First-principles data

Crystal & Space group & Functional & Remark & Result & expt. \\
\hline
EuPd$_{2}$Si$_{2}$ & I4/mmm & PBE0 & - & cell parameter a 4.266 Å; unit-cell edge length c 9.884 Å & a = 4.242, c = 9.88 Å (295 K, synchrotron powder X-ray diffraction) \\
alpha-beryllium chloride & Ibam & vdW-DF-cx & - & cell parameter a 5.297 Å; b 10.008 Å; unit-cell edge length c 5.230 Å & a = 5.285, b = 9.807, c = 5.227 Å (diffraction, on the paper's own axes) \\
β′-MgAg & - & vdW-DF-cx & - & cell parameter a 3.296 Å & a = 3.313 Å (295 K) \\
indium(III) bromide & C2/m & HSEsol & - & cell parameter a 6.746 Å; b 11.674 Å; unit-cell edge length c 6.973 Å; unit-cell angle β 107.03 ° & a = 6.646, b = 11.641, c = 6.633 Å (diffraction, on the paper's own axes) \\
2MC-Sb$_{5}$O$_{7}$I & - & r2SCAN+D4 & - & cell parameter a 6.803 Å; b 12.732 Å; unit-cell edge length c 13.531 Å; unit-cell angle β 121.15 ° & - \\
CsYZnSe$_{3}$ & Cmcm & r2SCAN+D3 & - & cell parameter a 4.128 Å; b 15.830 Å; unit-cell edge length c 10.908 Å & a = 4.141, b = 15.815, c = 10.928 Å (153 K, diffraction, on the paper's own axes) \\
CuSe$_{3}$Br & Pmna & rev-vdW-DF2 & - & cell parameter a 14.440 Å; b 4.511 Å; unit-cell edge length c 7.672 Å & a = 14.363, b = 4.488, c = 7.696 Å (diffraction, on the paper's own axes) \\
molybdenum oxydichloride & C2/m & HSEsol & - & cell parameter a 13.851 Å; b 3.734 Å; unit-cell edge length c 6.468 Å; unit-cell angle β 104.97 ° & a = 12.721, b = 3.755, c = 6.524 Å (monoclinic NbOCl2-type layered, on the paper's own axes) \\
rock salt cesium fluoride & Fm$\bar{3}$m & revPBE & - & cell parameter a 6.284 Å & a = 6.01 Å (cF8) \\
hexagonal pentatitanium trisilicide & - & LDA & - & cell parameter a 7.346 Å; unit-cell edge length c 5.017 Å & a = 7.47, c = 5.16 Å (D8_8, Mn5Si3 type) \\
indium(I) iodide & Cmcm & B3LYP & it relaxed far from the starting structure & cell parameter a 5.114 Å; b 21.975 Å; unit-cell edge length c 5.068 Å & a = 4.763, b = 12.781, c = 4.909 Å (diffraction, on the paper's own axes) \\
Hf$_{3}$Ge$_{2}$ & P4/mbm & HSE06+D3 & - & cell parameter a 7.031 Å; unit-cell edge length c 3.657 Å & a = 7.06, c = 3.72 Å (U3Si2 type) \\
LaCuOSe & P4/nmm & AM05 & - & cell parameter a 4.018 Å; unit-cell edge length c 8.661 Å & a = 4.067, c = 8.801 Å \\
monoclinic hafnia & - & PBE0 & - & cell parameter a 5.127 Å; b 5.175 Å; unit-cell edge length c 5.301 Å; unit-cell angle β 99.55 ° & a = 5.117, b = 5.175, c = 5.291 Å (on the paper's own axes) \\
ferric oxychloride & Pmmn & revPBE & it relaxed far from the starting structure & cell parameter a 3.404 Å; b 3.739 Å; unit-cell edge length c 10.289 Å & a = 3.302, b = 3.78, c = 7.917 Å (diffraction, on the paper's own axes) \\
α-MoO3 & Pnma & r2SCAN+D3 & D3 may have made this false & cell parameter a 13.953 Å; b 3.675 Å; unit-cell edge length c 3.912 Å & a = 3.97, b = 13.86, c = 3.71 Å (orthorhombic alpha, Pbnm setting, X-ray diffraction, on the paper's own axes) \\